Computed values

| crystal | space group | case | theory | remark | result | observed |
|---|---|---|---|---|---|---|
| 3R-gallium selenide | - | - | MACE-MPA-0+D3(BJ) (machine-learned potential) | - | cell volume per atom 25 Å^3/atom | GaSe (P63/mmc): volume = 24.13 Å³/atom (diffraction) |
| SiHfCN | Cm | - | r2SCAN meta-GGA | doubtful | formation energy from the elements -0.6 eV/atom | - |
| hafnon (hafnium silicate) | - | - | WC | - | hole conductivity effective mass (directional harmonic mean) 2.232 mₑ | - |
| Ni2AuAg | Pmm2 | uniaxial strain ∥ [100]: -3%, transverse dimensions constant | GGA-PBEsol | - | mean magnitude of the group velocity on the Fermi surface 2.433 10⁵ m/s; largest local magnetic moment (spin contribution) 0.297 Bohr magnetons; strain energy 10.94 meV atom⁻¹; axial stress under uniaxial loading (tensile positive) -8.976 GPa | - |